crystal  space group  case  method  calculated energy band gap [eV]  experiment
BF₃ (boron trifluoride)  P6₃/m, #176  -  GW (G0W0@r²SCAN)  14.3  -
Li2Pd(OH)6  P-3  -  hybrid DFT (HSE06)  3.9  -
Cr₂SeSI₂  P2₁/m, #11  -  hybrid DFT (HSE06)  1.1  -
Ir₃BSb  I4/mmm, #139  -  r²SCAN+rVV10  0.0  -
Ta₂NO₇  P-1, #2  -  r²SCAN+rVV10  2.6  -
CuCd₂AlSe₄  I-42m, #121  -  hybrid DFT (HSE06)  1.8  -
HfV₆Te₈  P-3m1, #164  -  hybrid DFT (HSE06)  0.9  -
MnCo₈Ir₃B₄  Pm, #6  -  DFT (r2SCAN)  0.0  -
NbVTe₂  P2/c, #13  -  hybrid DFT (HSE06)  1.1  -
Fr₂Te  Fm-3m, #225  -  r²SCAN+rVV10  1.6  -
CuW₂O₆  P1, #1  -  DFT (r2SCAN)  0.0  -
SrNiC  Cm, #8  -  DFT (r2SCAN)  0.0  -
In12P10S3  Cc  -  hybrid DFT (HSE06)  1.5  -
SiO₂ (silica)  Ia-3d, #230  -  r²SCAN0  8.7  SiO2 (phase not stated): band gap = 9.0 eV (300 K)
MnSc₂O₄(OH)  P1, #1  -  hybrid DFT (HSE06)  2.8  -
La6FeRu  P21/m  -  DFT (r2SCAN)  0.0  -
Ba₂AgTaO₅  Pnna, #52  -  DFT (r2SCAN)  2.2  -
NaCd2InS4  R32  start: HSE06  GW (G0W0@HSE06)  3.5  -
SrInAlO₄  C2/c, #15  -  DFT (r2SCAN)  3.3  -
In₅Si₂  C2/m, #12  -  DFT (r2SCAN)  0.0  -
NiScSe  P-1  -  r²SCAN+rVV10  0.0  -
KMn₂Cu₂AsSe₂  P4mm, #99  -  hybrid DFT (HSE06)  0.9  -
Ti₇Si  Im-3m, #229  -  DFT (r2SCAN)  0.0  -
BiPa2S6  P-1  -  hybrid DFT (HSE06)  0.6  -
NaSrAuHgAs2  P21/m  -  r²SCAN+rVV10  0.0  -
Ca₃AlAs₃  Pnma, #62  -  hybrid DFT (HSE06)  1.4  -
Li₂TaO₃  P-1, #2  -  DFT (r2SCAN)  0.6  -
MnFe₂O₄ (manganese ferrite)  R-3m, #166  -  r²SCAN+U+rVV10  0.9  MnFe2O4 (Fd-3m): band gap = 1.5 eV (nanostructure, 6 nm, diffuse reflectance)
BaTiS3  Cc  -  r²SCANh  1.2  BaTiS3 (hexagonal, P63cm): band gap = 0.3 eV (approximate value)
Na3Mg2Mo3O8  I213  -  r²SCAN+U  2.8  -
Sr₄Co₃RuO₁₂  I4₁/a, #88  -  r²SCAN+U  0.0  -
TaOsIr  I4₁/amd, #141  -  DFT (r2SCAN)  0.0  -